Crystal  Symmetry  Case  Functional  Remark  Result  measured
Sn3TaS2Se6  P2/m  2D sheet, 1 layer  HSE06+D3(BJ)  doubtful  work function φ 5.4 eV  -
Y3RhGa3Sn2  -  (10-10) film, about 12 Å thick (on the ordered crystal's own axes), with Pb for the outermost Sn  GGA-PBEsol  -  density of states N(E) averaged over approximately E_F ± 0.2 eV 0.561 states/eV per atom  -
Ag3AsS3  R3c  -  AM05  doubtful: it includes the strain energy of another functional's geometry  formation enthalpy 0.0 eV/atom  formation enthalpy = -111 kJ/mol (by high-temperature calorimetry)
B2 ZnSc  -  -  r²SCAN  -  density of states N(E) averaged over approximately E_F ± 0.4 eV 0.746 states/eV per atom  -
PtOF2  -  Cl substituting for F (2-fold site) in a sheet, 1 in 16  r2SCAN+D3(BJ)-ATM  doubtful: the cell isn't fully relaxed  calculated widest band gap in the vicinity of the Fermi level 0.911 eV; calculated energy gap between occupied and unoccupied states 0.911 eV  -
Al3PAs2  I-4m2  (100) surface, 4.0 Å film  LDA  -  calculated band-gap energy 1.9 eV  -
Al3RhCa2  R-3m  -  rev-vdW-DF2  -  density of states N(E) averaged over approximately E_F ± 0.4 eV 0.514 states/eV per atom  -
Lu4PtCd  F-43m  neutral Cd interstitial, 24-atom cell  r²SCAN  -  max. displacement of host atoms 0.565 Å  -
La8Ge3AsTe4  R-3m  -  HSE06  -  density of states N(E) averaged over approximately E_F ± 0.4 eV 0.202 states/eV per atom  -
Ga3BN2As2  Cm  neutral interstitial arsenic, 32-atom cell  mBEEF  -  density of states N(E) averaged over approximately E_F ± 0.4 eV 0.114 states/eV per atom  -
Rb2NbO3F  -  (100) film, about 10 Å thick, with Na for the outermost Rb  HSE06  -  calculated minimum direct band gap 3.018 eV  -
(010) Sr6SeTe5 surface  C2/m  6.9 Å film  HSE12s  -  ionization energy 4.3 eV  -
(11-20) GaCuAu2Sc4 surface  R-3m  9.4 Å film  r²SCAN  -  mean NN distance 2.756 Å; film thickness (nucleus to nucleus) 7.367 Å; closest atom–atom distance 2.691 Å  -
(11-20) PdSrP surface  P-6m2  10.2 Å film  GGA-PBEsol  -  work function φ 3.6 eV  -
ordered CoAs0.25Sb0.75  Pmm2  neutral cobalt on the antimony site (site 2 of 3), 32-atom cell, from the pure elements  GGA-PBEsol  -  formation enthalpy 2.4 eV  -
(11-20) CuPt-ordered GaP0.5As0.5 surface  -  3.9 Å film  r²SCAN  -  electron affinity (EA) 3.6 eV  -
Sc2H2ClBr3  P3m1  Te substituting for Br (site 3 of 3), 1 in 12  r2SCAN+D3(BJ)  -  a 3.553 Å; length of lattice vector c 13.84 Å; mean distance between the dopant and its 6 nearest neighbours 2.952 Å; lattice volume change on a per-atom basis 1.610 %  -
Mg2Ac4Ni2O11N  Pm  close pair  CAM-B3LYP  doubtful: it includes the strain energy of another functional's geometry  pair interaction energy E_int (negative values indicate attraction) -5.280 eV  -
(100) Zn8Ta surface  I4/mmm  4.1 Å film  r²SCAN  -  density of states N(E) averaged over approximately E_F ± 0.2 eV 0.569 states/eV per atom  -
(001) NbTa2C3 surface  Cmcm  6.7 Å film  LDA  -  calculated band-gap energy 0.0 eV  -
(11-20) AgBa2Si surface  R3m  9.1 Å film  BEEF-vdW  doubtful: it includes the strain energy of another functional's geometry  E_surf 0.5 J/m²  -
(11-20) NbAlCN surface  P3m1  6.4 Å film  LDA  -  calculated band-gap energy 0.2 eV  -
IrRuS4  P2_1/c  -  r²SCAN  -  calculated density 7.689 g/cm^3; mean NN distance 2.335 Å; a 5.667 Å; lattice parameter b 5.666 Å; length of lattice vector c 5.671 Å; conventional unit cell angle β 90.52 degrees  -
Co2Cu3Al2  R3m  (11-20) surface, 3.9 Å film  SevenNet-l3i5 (machine-learned potential)  -  E_surf 1.6 J/m²  -
Rb2KRhCl6  P-3m1  -  PET-OMat-S+D3(BJ) (machine-learned potential)  -  bulk modulus B 10 GPa  -
ZrAgScS4  Imma  neutral missing zirconium atom, 28-atom cell, from the pure elements  r²SCAN  -  formation enthalpy 9.6 eV  -
KInSe  Cmcm  -  optB88-vdW  doubtful: it includes the strain energy of another functional's geometry  formation enthalpy -0.9 eV/atom  -
hexagonal gallium telluride  -  -  rVV10  -  density of states N(E) averaged over approximately E_F ± 0.4 eV 0.043 states/eV per atom  -
ReOCl4  I4  nitrogen at the oxygen position, 1 in 5  LDA  doubtful: the moment doesn't fit the electron count, so bands are partly filled on this k-mesh  net spin magnetic moment per cell 3.769 μB; largest local magnetic moment (spin contribution) 0.574 μB  -
Sn3AgCu2Sb3  R3  -  HSE06  -  density of states N(E) averaged over approximately E_F ± 0.4 eV 0.374 states/eV per atom  -
Al6Co5  C2/m  -  rev-vdW-DF2  -  density of states N(E) averaged over approximately E_F ± 0.4 eV 0.455 states/eV per atom  -
In5Zr4Sc  P4/mmm  -  r²SCAN  -  calculated band-gap energy 0.0 eV  -